Computed values

ilmenite nickel titanate (R3̄), at 12 GPa
functional: rSCAN
largest spin moment on one atom: 1.589 μB
measured: NiTiO3 (R-3) at ambient pressure: ordered moment = 2.3 μB (for Ni, neutron diffraction)

wolframite-type nickel molybdate (P2/c), +1.6% uniaxial strain along [010], other dimensions held
functional: PBEsol+U
largest spin moment on one atom: 1.734 μB
measured: unstrained NiMoO4 (C2/m): ordered moment = 1.45 μB (for Ni, 1.5 K, neutron powder diffraction)

plutonium sesquioxide (P3̄m1), +3.6% uniaxial strain along [11-20], other dimensions held
functional: SOGGA11
largest spin moment on one atom: 4.947 μB
measured: unstrained Pu2O3 (P-3m1): ordered moment = 0.6 μB (powder, for Pu, neutron diffraction below the Neel temperature of 19 K)

Li2MnSiSe4 (I-42m), +2.25% biaxial strain in the (001) plane
functional: DFT-r2SCAN
largest spin moment on one atom: 4.430 μB
energy relative to the unstrained cell: 4.275 meV/atom
mean in-plane stress, positive in tension: 1.302 GPa

gadolinium oxychloride (P4/nmm), +3% uniaxial strain along [001], other dimensions held
functional: DFT-HSE06
largest spin moment on one atom: 6.848 μB

FeCsO₆I (P312), at 5 GPa
functional: M08-SO
largest spin moment on one atom: 2.275 μB
median energy of the optical transitions: 14.00 eV

Ca2MnWO6 (P21/c)
functional: DFT-r2SCAN
largest spin moment on one atom: 4.409 μB
measured: ordered moment = 4.91 μB (for Mn, 1.9 K, neutron powder diffraction)

MnRbCs₂O₄ (Imm2), spins up-up-down
functional: DFT-r2SCAN
largest spin moment on one atom: 1.689 μB
energy relative to the parallel start: 0.354 meV per Mn atom

RuYF6 (R-3m)
functional: DFT-r2SCAN
remark: doubtful
largest spin moment on one atom: 0.704 μB

AlPrH₆ (R3̄m)
functional: DFT-r2SCAN
largest spin moment on one atom: 1.839 μB

HfCrNaTe₄ (Cm), spins alternating (110) planes
functional: HISS
largest spin moment on one atom: 3.493 μB

CoAuNa₂O₄ (Pm)
functional: DFT-PBEsol
largest spin moment on one atom: 1.493 μB

Zn₂CuP₂O₈ (P1̄), -3.6% biaxial strain in the (100) plane
functional: DFT-HSE06
largest spin moment on one atom: 0.760 μB
energy relative to the unstrained cell: 15.83 meV/atom
mean in-plane stress, positive in tension: -6.231 GPa

Sr₃Fe₃Si₂NbO₁₄ (P321), spins parallel
functional: PBEsol+SOC
remark: doubtful: differences from other cells or methods may come from unequal k-meshes, smearings or other settings
largest spin moment on one atom: 3.913 μB
measured: Sr3Fe3Si2NbO14 (P321): ordered moment = 3.87 μB (for Fe, 1.8 K, neutron powder diffraction)

silver iron sulfide (P6₃/mmc)
functional: DFT-HSE06
largest spin moment on one atom: 1.060 μB

V₅Ba₅O₁₄ (P3̄m1), at 4 GPa
functional: DFT-HSE06
remark: doubtful
largest spin moment on one atom: 2.183 μB

MnC₁₈N₅H₁₆O₄ (P1̄), +4.5% uniaxial strain along [001]
functional: LDA+U
largest spin moment on one atom: 3.722 μB

MnScAsO (P4/nmm), spins parallel
functional: DFT (LDA)
largest spin moment on one atom: 1.491 μB

VSe2 (R3m), at 0.5 GPa
functional: r2SCAN+D3(BJ)
largest spin moment on one atom: 1.118 μB

Ca2NiN2 (I4/mmm), +1.2% shear strain between [001] and [110]
functional: HSEsol
largest spin moment on one atom: 1.234 μB

CrMn₂GeS₆ (R3)
functional: HISS
largest spin moment on one atom: 4.308 μB

copper pyrophosphate (P2₁/c)
functional: CAM-B3LYP
largest spin moment on one atom: 0.801 μB

MnRb₃O₄ (I4̄2m), at 0.5 GPa
functional: DFT-PBEsol
largest spin moment on one atom: 1.394 μB

Sn₂ZnNiU₂ (P6̄m2), +1% biaxial strain in the (0001) plane
functional: DFT-PBEsol
remark: doubtful: the result may have an error that comes from the set-up or the analysis
largest spin moment on one atom: 2.006 μB

Cr₂CaS₄ (P2/m), spins up-up-down
functional: SOGGA11-X
largest spin moment on one atom: 3.083 μB
energy relative to the parallel start: -0.483 meV per Cr atom

VNbTaO₆ (Cm), spins parallel
functional: DFT-PBEsol
largest spin moment on one atom: 2.430 μB

HNiOF (R3m), spins tetrahedral
functional: DFT-HSE06
largest spin moment on one atom: 1.740 μB
energy relative to the parallel start: 8.072 meV per Ni atom

MnGe4S5 (I4), spins alternating (110) planes
functional: CAM-B3LYP
largest spin moment on one atom: 4.504 μB

RuCs₂F₆ (Fm3̄m)
functional: AM05
largest spin moment on one atom: 1.528 μB

TiMnCl₆ (R3̄)
functional: DFT-HSE06
largest spin moment on one atom: 4.552 μB

GaFeLa₃S₇ (P6₃), spins ferromagnetic
functional: DFT-HSE06
remark: doubtful: a missing or small moment may come from starting with too little spin, or none
largest spin moment on one atom: 0.000 μB

RhRb₃O₄ (I4/mmm), -3% uniaxial strain along [100]
functional: DFT-r2SCAN
largest spin moment on one atom: 0.932 μB
energy relative to the unstrained cell: 4.020 meV/atom
uniaxial stress, positive in tension: -2.103 GPa